Computed values

* AuPd3 (I4/mmm): r²SCAN+SOC volume 15.5 Å³/atom
* Na2TiF6 (sodium hexafluorotitanate) (P-31m): r2SCAN volume 12.7 Å³/atom; vs experiment: Na2TiF6 (P-3m1): volume 13.93 Å³/atom (diffraction)